Computed values

* Mg$_{5}$S$_{3}$Te$_{2}$ (space group I$\bar{4}$m2): DFT-PBEsol elastic Debye temperature 240.7 K
* BaSrMgAs$_{2}$ (space group Cmc2$_{1}$), under an applied pressure of 0.5 GPa: MACE-MPA-0 (machine-learned potential) volume 30 Å³ per atom
* Ta$_{2}$C (space group Fd$\bar{3}$m): DFT (r2SCAN) density of states within about 0.4 eV of the Fermi level 0.649 states/eV per atom
* B$_{6}$Ge (space group R$\bar{3}$m): DFT-PBEsol elastic constant C33 238.7 GPa, elastic constant C44 45.24 GPa, Poisson's ratio (Hill average) 0.298, longitudinal speed of sound in a polycrystal 8.748 km/s, transverse speed of sound in a polycrystal 4.694 km/s, elastic Debye temperature 739.3 K
* Ga$_{5}$P$_{4}$Bi (space group R3m): DFT-PBEsol formation energy -0.2 eV per atom
* kesterite Cu$_{2}$ZnSnSe$_{4}$ (space group I$\bar{4}$), under an applied pressure of 1.5 GPa: GW (G0W0 from r²SCAN) computed band gap 0.3 eV; vs observed: Cu2ZnSnSe4 (I-4) at ambient pressure: band gap 1.0 eV
* Ti2NbW3N6 (space group R3): PET-OMat-S (machine-learned potential) shear modulus (Hill average) 204.0 GPa, Young's modulus (Hill average) 506.2 GPa, elastic constant C11 525.1 GPa, elastic constant C12 200.9 GPa, elastic constant C13 191.1 GPa, elastic constant C33 739.6 GPa
* Mo$_{2}$NiRh (space group Pmm2): PET-OMat-S (machine-learned potential) volume 14 Å³ per atom
* In$_{4}$Br$_{3}$Cl (space group Cm): hybrid DFT (HSE06) computed band gap 1.8 eV
* Ir2ZnSi (space group P4/mmm): hybrid DFT (HSE06) elastic constant C33 262.0 GPa, elastic constant C44 93.61 GPa, Poisson's ratio (Hill average) 0.319, longitudinal speed of sound in a polycrystal 4.933 km/s, transverse speed of sound in a polycrystal 2.541 km/s, elastic Debye temperature 357.4 K
* Al$_{4}$N$_{3}$P (space group P3m1): DFT (r2SCAN) density of states within about 0.2 eV of the Fermi level 0.036 states/eV per atom
* Pt$_{3}$Si$_{2}$ (space group P$\bar{3}$m1): DFT (r2SCAN) volume 16 Å³ per atom
* HgI$_{2}$ (space group Cmc2$_{1}$): HSE06+D3 lattice constant a 4.862 Å, lattice constant b 7.618 Å, lattice constant c 14.12 Å, density 5.769 g/cm³, mean distance to the nearest neighbour 2.627 Å, shortest distance from I to its first shell of neighbours 2.627 Å; vs observed: a = 4.734, b = 7.408, c = 13.943 Å (diffraction, on the paper's own axes), density 6.094 g/cm³ (β (yellow, orthorhombic))
* VNbCSn (space group P$\bar{6}$m2): PET-MAD-S 1.6 (machine-learned potential) formation energy -0.5 eV per atom
* Hf$_{2}$SnSSe$_{5}$ (space group P3m1): rVV10 lowest optical phonon at the zone centre (negative if imaginary) 17.27 cm⁻¹
* B$_{3}$P$_{2}$Sb (space group P3m1), (0001) biaxial strain, ε = +0.75%: hybrid DFT (HSE06) computed band gap 0.9 eV